Simulation summary

ordered Na<sub>0.5</sub>Li<sub>1.5</sub>RhO<sub>3</sub> (C2/m); DFT (r2SCAN); magnetisation 0.20 T; spin polarisation at Fermi level -100 %
Fe<sub>2</sub>Ni<sub>9</sub>Zn intermetallic (P4/mmm); DFT (r2SCAN); magnetisation 1.05 T; spin polarisation at Fermi level -35 %
ordered Ta<sub>0.5</sub>Nb<sub>0.5</sub>Ni<sub>7</sub> (P4/mmm); DFT (r2SCAN); magnetisation 0.31 T; spin polarisation at Fermi level -81 %
Cs3Y2PuSe6 (C2/m); r2SCAN+rVV10; magnetisation 0.15 T
MgCu2-type GdAl<sub>2</sub>; DFT (r2SCAN); magnetisation 1.44 T; spin polarisation at Fermi level -9 % [measured: saturation moment per atom = 2.277 μB (pendulum magnetometer)]
Fr<sub>2</sub>AlTe<sub>3</sub>O<sub>12</sub> (R-3m); DFT (r2SCAN); magnetisation 0.045 T; spin polarisation at Fermi level -100 %
Li<sub>3</sub>Pa<sub>3</sub>Se<sub>8</sub> (lithium protactinium selenide) (R-3m); r2SCAN+rVV10; magnetisation 0.061 T; spin polarisation at Fermi level 100 %
ZrTi<sub>2</sub>ZnN (zirconium titanium zinc nitride) (P4/mmm); DFT (r2SCAN); magnetisation 0.16 T; spin polarisation at Fermi level -1 %